Task: estimate the r2SCAN+rVV10 result for Hg2BeTe3 in #44.
Answer: enthalpy of formation -0.2 eV/atom

Task: estimate the HSE06+D3 result for GeS2 in #166 (no spin).
Answer: enthalpy of formation -0.3 eV/atom
Experimentally, GeS2 (P21/c) has a formation enthalpy of -125 kJ/mol, or -0.431 eV per atom (at 298 K, by fluorine bomb calorimetry).

Task: estimate the r2SCAN+rVV10 result for SmInS3 in R3c.
Answer: enthalpy of formation -1.5 eV/atom

Task: estimate the r2SCAN meta-GGA result for Na2BeSiO4 in #14.
Answer: enthalpy of formation -2.7 eV/atom

Q: What does r2SCAN+rVV10 give for Ti3GeO8 in C222?
A: The enthalpy of formation is -3.0 eV/atom.

Task: estimate the r2SCAN+U result for Fe21O23 in #1.
Answer: enthalpy of formation -1.5 eV/atom

Q: What does r2SCAN meta-GGA give for YHf2N3 in #164?
A: The enthalpy of formation is -1.9 eV/atom.

Q: What does r2SCAN meta-GGA give for CaLa2Bi2 in I4/mmm?
A: The enthalpy of formation is -1.0 eV/atom.

Q: What does r2SCAN+rVV10 give for HfNbC2 in R-3m?
A: The enthalpy of formation is -0.9 eV/atom.

Q: What does r2SCAN+rVV10 give for Ba5In4Te4S7 in #44?
A: The enthalpy of formation is -1.6 eV/atom.

Q: What does DFT (PBEsol) give for Hf5Ge3 in #193?
A: The enthalpy of formation is -0.7 eV/atom.

Q: What does r2SCAN+U give for Li4Mn3Ti5O16 in #8?
A: The enthalpy of formation is -2.8 eV/atom.

Q: What does r2SCAN+rVV10 give for Rb3Sc2Cl9 in R-3c?
A: The enthalpy of formation is -2.5 eV/atom.

Task: estimate the r2SCAN meta-GGA result for Al2CTe in #122.
Answer: enthalpy of formation -0.3 eV/atom

Q: What does HSE06 hybrid DFT give for Zr4Cu2N in Fd-3m?
A: The enthalpy of formation is -0.7 eV/atom.

Task: estimate the r2SCAN+rVV10 result for Bi5Ga2O12 in #12.
Answer: enthalpy of formation -1.4 eV/atom